DFT results

GeSb2S2Te2 [R3m], ε_biax = +1% in the (0001) plane
functional: rev-vdW-DF2
cell volume per atom: 27.2 Å³/atom

FePtAuNi [Pmmm]
functional: PBE
cell volume per atom: 14.2 Å³/atom

cubic Cs3Sb [Fm-3m], at 1.5 GPa
functional: PET-OMAD-S (machine-learned potential)
cell volume per atom: 41.4 Å³/atom

ordered Mg0.5Zn0.5O [Pm]
functional: LDA
cell volume per atom: 11.6 Å³/atom

SrPbTi2O6 [P4/mmm], ε_biax = -1% in the (001) plane
functional: MACE-MPA-0 (machine-learned potential)
cell volume per atom: 12.2 Å³/atom

Hf3ZrO8 [P-1], P-1 order with 46% unlike pairs
functional: PBEsol
cell volume per atom: 11.4 Å³/atom

delafossite copper gallium oxide
functional: PBEsol
cell volume per atom: 10.9 Å³/atom
experiment: volume = 11.32 Å³/atom (diffraction)

Si3Ge3N8 [C2]
functional: MACE-MPA-0 (machine-learned potential)
cell volume per atom: 10.7 Å³/atom

ErCo12B6 [R-3m]
functional: PBE
cell volume per atom: 9.8 Å³/atom

AgIn [P4/mmm]
functional: PBEsol
cell volume per atom: 19.8 Å³/atom

GaAl5P3As3 [P3m1], pressure: 2 GPa
functional: PBEsol
cell volume per atom: 21.1 Å³/atom

CdZn6O7 [Imm2]
functional: MACE-MPA-0 (machine-learned potential)
cell volume per atom: 13.0 Å³/atom

ZrGeSi2O8 [Pm]
functional: PBEsol
cell volume per atom: 9.4 Å³/atom

ordered Ga0.5Al0.5Bi [P3m1]
functional: PBEsol+D3(BJ)
cell volume per atom: 30.7 Å³/atom

ordered ZnSe0.5S0.5 [P3m1], ordered P3m1 structure with 38% unlike-atom pairs
functional: MACE-MPA-0 (machine-learned potential)
cell volume per atom: 22.0 Å³/atom

CrTaSe4 [Cmmm]
functional: PBEsol
cell volume per atom: 21.5 Å³/atom

TaNb5C6 [P-6], ε_biax = -1% in the (0001) plane
functional: SevenNet-0 (machine-learned potential)
cell volume per atom: 12.2 Å³/atom

chalcopyrite copper gallium selenide [I-42d], +1% strain applied along the [110] axis
functional: PBEsol
cell volume per atom: 21.6 Å³/atom
experiment: unstrained CuGaSe2 (I-42d): volume = 21.76 Å³/atom (293 K, diffraction)

MoSn3S8 [R-3m], ε_biax = -2.4% in the (11-20) plane
functional: PBE
cell volume per atom: 23.3 Å³/atom

TiTaNbRu3 [Amm2]
functional: r2SCAN
cell volume per atom: 15.3 Å³/atom

TiSiC2 [R3m]
functional: PET-OMat-S (machine-learned potential)
cell volume per atom: 11.9 Å³/atom

LaYAl2O6 [I-42m]
functional: SevenNet-0 (machine-learned potential)
cell volume per atom: 10.8 Å³/atom

CrMoN2 [R-3m]
functional: SevenNet-0 (machine-learned potential)
remark: not the ground state
cell volume per atom: 9.3 Å³/atom

Ba2Fe2OS2F2 [I4/mmm], -1.2% strain applied along the [001] axis
functional: PBEsol
cell volume per atom: 17.2 Å³/atom
experiment: unstrained Ba2Fe2OS2F2 (I4/mmm): volume = 18.03 Å³/atom (diffraction)

W3VS5Se3 [P3m1], ε_biax = +1% in the (0001) plane
functional: rev-vdW-DF2
cell volume per atom: 19.0 Å³/atom

ordered Sn0.5Ge0.5O2 [P-421m]
functional: PBEsol
cell volume per atom: 10.8 Å³/atom

B2 WMo [Pm-3m], started as CsCl type
functional: revPBE
cell volume per atom: 16.2 Å³/atom

CoNiSi [F-43m]
functional: PBEsol
cell volume per atom: 12.4 Å³/atom

ZrCu2Cd [Fm-3m]
functional: PBE
cell volume per atom: 16.4 Å³/atom

SnSrHf2O6 [P4/mmm]
functional: SevenNet-0 (machine-learned potential)
cell volume per atom: 14.2 Å³/atom

SrPbSn2O6 [I-42m]
functional: r2SCAN
cell volume per atom: 13.4 Å³/atom

KSbN2O8 [R-3], +3% biaxial strain in the (0001) plane
functional: PBE
cell volume per atom: 12.7 Å³/atom